First-principles data

compound, space group, system, theory, WF [eV], experiment
(105) Ir3Ti4 surface, I4/mmm, -, r²SCAN, 3.89, -
(013) Pd2Mo surface, Immm, -, r2SCAN+rVV10, 4.85, -
(211) AlTaOs2 surface, Fm-3m, -, r²SCAN, 4.28, -
(001) CuY3O surface, Cmcm, -, r²SCAN, 2.83, -
(110) CuGeON surface, Pmc21, -, r2SCAN+rVV10, 5.67, -
(111) Rh3CaC surface, Pm-3m, -, r²SCAN, 4.03, -
(110) GaMn3Cr2 surface, P4/mmm, -, r²SCAN, 4.54, -
(110) CuNi3 surface, Pm-3m, -, r²SCAN, 4.54, -
YNbN2, P63/mmc, (10-10) surface, r²SCAN, 2.86, -
(111) In4HgTe3 surface, P2/c, -, r²SCAN, 4.29, -
(101) CuAu-type PtNi surface, -, -, r2SCAN+rVV10, 5.09, -
(10-12) Bi2La3Se surface, P-3m1, -, r²SCAN, 3.10, -
Fe2Ni7, P-31m, (0001) surface, r²SCAN, 4.86, -
Y12Ni6Zn, Im-3, (100) surface, r²SCAN, 3.10, -
Cr, Im-3m, (310) surface, r²SCAN, 3.72, Cr (Im-3m): work function = 4.5 eV
(001) InSbTe3 surface, P2/m, -, r2SCAN+rVV10, 5.24, -
(041) Sn3Pd2La3 surface, Cmcm, -, r²SCAN, 3.09, -
(111) InNi6Sc12 surface, Im-3, -, r²SCAN, 3.63, -
(011) HgGeS surface, Pmmn, -, r2SCAN+rVV10, 4.40, -
D019 Ti3In, P63/mmc, (0001) surface, GGA-PBEsol, 4.33, -
(010) BiPd2Ca2 surface, Immm, -, r²SCAN, 3.53, -
(100) Hg6Dy surface, P4/mmm, -, r²SCAN, 3.82, -
(111) CuAl2-type Cr2B surface, -, nonmagnetic calculation, r²SCAN, 4.40, Cr2B (phase not stated): work function = 2.58 eV (298 K)
Li4Ba3Bi4, Immm, (121) surface, r²SCAN, 3.53, -